With PBE, we obtain for MoH [P42/mmc] a volume of 10 Å³ per atom.
Calculations on WMoTe4 [P3m1] with PET-OMAD-S (machine-learned potential) (remark: doubtful: it includes the strain energy of another functional's geometry) yield a formation energy of -0.2 eV per atom.
Calculations on cubic perovskite BaZrO3 (at 1.5 GPa) with HSE06 yield a theoretical smallest direct gap of 4.976 eV. When BaZrO3 (cubic perovskite, Pm-3m) at ambient pressure is measured, the smallest direct gap is 4.89 eV (UV-visible transmittance).
Calculations on Cd2HfZrO6 [P4/mmm] with SevenNet-0 (machine-learned potential) yield a lowest optical phonon at the zone centre (negative if imaginary) of -294.8 cm⁻¹.
With PBE, we obtain for MoPdGe [P-62m] (-3% biaxial strain in the (10-10) plane) a lattice constant c of 3.815 Å, a density of 10.10 g/cm³, a mean distance to the nearest neighbour of 2.481 Å, a shortest distance from Ge to its first shell of neighbours of 2.388 Å, a longest distance from Ge to its first shell of neighbours of 2.687 Å and a strain normal to the (10-10) plane of 3.579 %.
Calculations on MgVPCl [P4/mmm] (-0.75% biaxial strain in the (001) plane) with SevenNet-l3i5 (machine-learned potential) (remark: doubtful: it relaxed to a cell whose proportions differ from the given one's by over 8%) yield an energy relative to the unstrained cell of 0.796 meV/atom and a mean in-plane stress, positive in tension of -0.908 GPa.
With MACE-MPA-0 (machine-learned potential), we obtain for Co2RhNiP2 [P-62m] (-1% uniaxial strain along [0001]) a volume of 12 Å³ per atom.
Calculations on Ge7Si [P3m1] (+1% biaxial strain in the (0001) plane) with GFN1-xTB (tight binding) yield a lowest optical phonon at the zone centre (negative if imaginary) of 42.82 cm⁻¹.
With LDA, we obtain for Ga3AlO6 [Cm] (+1% uniaxial strain along [010]) a mean electron effective mass of 0.27 electron masses.
With PET-OMat-S (machine-learned potential), we obtain for CeMgBiSb [P4/nmm] a shear modulus (Hill average) of 26.94 GPa, a Young's modulus (Hill average) of 68.04 GPa, an elastic constant C11 of 80.64 GPa, an elastic constant C12 of 40.45 GPa, an elastic constant C13 of 30.46 GPa and an elastic constant C33 of 69.14 GPa.
With PBE+D3(BJ), we obtain for In6TeSe2S3 [Cm] (-2.4% uniaxial strain along [100]) a mean electron effective mass of 0.10 electron masses.
With MACE-MPA-0+D3(BJ) (machine-learned potential), we obtain for CaPb2Ti3O9 [P4mm] an elastic constant C44 of 25.72 GPa.